{"compound": "Rb4KFe3O6", "space_group": "I-42d", "method": "PBE+U", "cell parameter a [Å]": 8.767, "cell length c [Å]": 14.92}
{"compound": "trigonal ordered InSe₀.₇₅S₀.₂₅", "space_group": "#156", "system": "P3m1 atomic arrangement with 0% mixed pairs", "method": "PET-OMat-S+D3(BJ) (machine-learned potential)", "enthalpy of formation [eV atom⁻¹]": -0.51}
{"compound": "orthorhombic Cs₂SnBr₂I₄", "space_group": "#44", "system": "uniaxially strained by +1.6% along [001]", "method": "PET-OMAD-S (machine-learned potential)", "E_strain [meV/atom]": 0.414, "uniaxial tensile stress (negative in compression) [GPa]": 0.200}
{"compound": "tetragonal Sc₃Y₂N₅", "space_group": "#139", "method": "PET-MAD-S 1.6 (machine-learned potential)", "bulk modulus B0 [GPa]": 164}
{"compound": "tetragonal Hf₂ZrNbO₈", "space_group": "#115", "system": "under biaxial strain of +1% in the (110) plane", "method": "DFT (PBEsol)", "E_strain [meV/atom]": 2.421, "mean in-plane stress σ∥ (positive = tensile) [GPa]": 3.934}
{"compound": "monoclinic MnSnN₂", "space_group": "#12", "system": "under biaxial strain of +0.8% in the (010) plane", "method": "DFT (PBE)", "cell parameter a [Å]": 5.587, "cell length b [Å]": 3.219, "cell length c [Å]": 5.659, "crystal density [g/cm^3]": 6.955, "mean nearest-neighbour (NN) spacing [Å]": 2.271, "shortest N–neighbor distance in the first coordination shell [Å]": 2.255}
{"compound": "C15 YIr₂", "space_group": "#227", "system": "under biaxial strain of -1% in the (001) plane", "method": "DFT (PBEsol)", "average volume per atom [Å3/atom]": 17.4, "observed": "unstrained YIr2 (Fd-3m): volume = 17.75 Å³/atom (diffraction)"}
{"compound": "hexagonal CdTe", "method": "DFT (r2SCAN)", "average volume per atom [Å3/atom]": 35.4, "observed": "CdTe (F-43m): volume = 34.01 Å³/atom (diffraction)"}
{"compound": "tetragonal Al₃AsSb₂", "space_group": "#119", "method": "DFT (PBEsol)", "computed energy band gap [eV]": 0.87}
{"compound": "Ag5As", "space_group": "R32", "method": "SevenNet-l3i5 (machine-learned potential)", "polycrystalline shear modulus in the Voigt-Reuss-Hill approximation [GPa]": 13.09, "E_Hill [GPa]": 37.45, "C11 [GPa]": 109.8, "C12 [GPa]": 87.43, "C13 [GPa]": 73.68, "C33 [GPa]": 121.7}
{"compound": "rhombohedral TiRuO₃", "space_group": "#161", "system": "at 5 GPa", "method": "DFT (PBEsol)", "average volume per atom [Å3/atom]": 9.8}
{"compound": "tetragonal Na₂SnPbI₆", "space_group": "#123", "system": "at 6 GPa", "method": "DFT (PBEsol)", "cell parameter a [Å]": 8.097, "cell length c [Å]": 5.763, "crystal density [g/cm^3]": 4.981, "mean nearest-neighbour (NN) spacing [Å]": 3.090, "shortest Sn–neighbor distance in the first coordination shell [Å]": 2.831, "d_max from Sn to its first coordination shell [Å]": 2.882}
{"compound": "Sb2Te2Se", "system": "sheet, +1% biaxial strain in its plane", "method": "HSE06@PBE", "EA [eV]": 3.99}
{"compound": "Ga4TeSe2S", "space_group": "P3m1", "system": "-1% uniaxial strain along [11-20]", "method": "PBE+D3(BJ)", "cell parameter a [Å]": 3.813, "cell length c [Å]": 16.02, "crystal density [g/cm^3]": 4.939, "mean nearest-neighbour (NN) spacing [Å]": 2.468, "shortest Ga–neighbor distance in the first coordination shell [Å]": 2.412, "d_max from Ga to its first coordination shell [Å]": 2.609}
{"compound": "TaMo", "space_group": "Cmmm", "method": "DFT (r2SCAN)", "total DOS at the Fermi energy [states/eV per atom]": 0.699, "avg. Fermi velocity vF [10⁵ m/s]": 6.782, "polycrystalline shear modulus in the Voigt-Reuss-Hill approximation [GPa]": 79.60, "E_Hill [GPa]": 214.7, "Poisson's ratio (Hill)": 0.348, "longitudinal wave speed cL in a polycrystal [km/s]": 4.984}
{"compound": "K3NaCr2O8", "space_group": "P-3m1", "system": "-1% biaxial strain in the (10-10) plane", "method": "DFT (PBEsol)", "remark": "doubtful", "electron effective mass m* [m_e]": 4.36}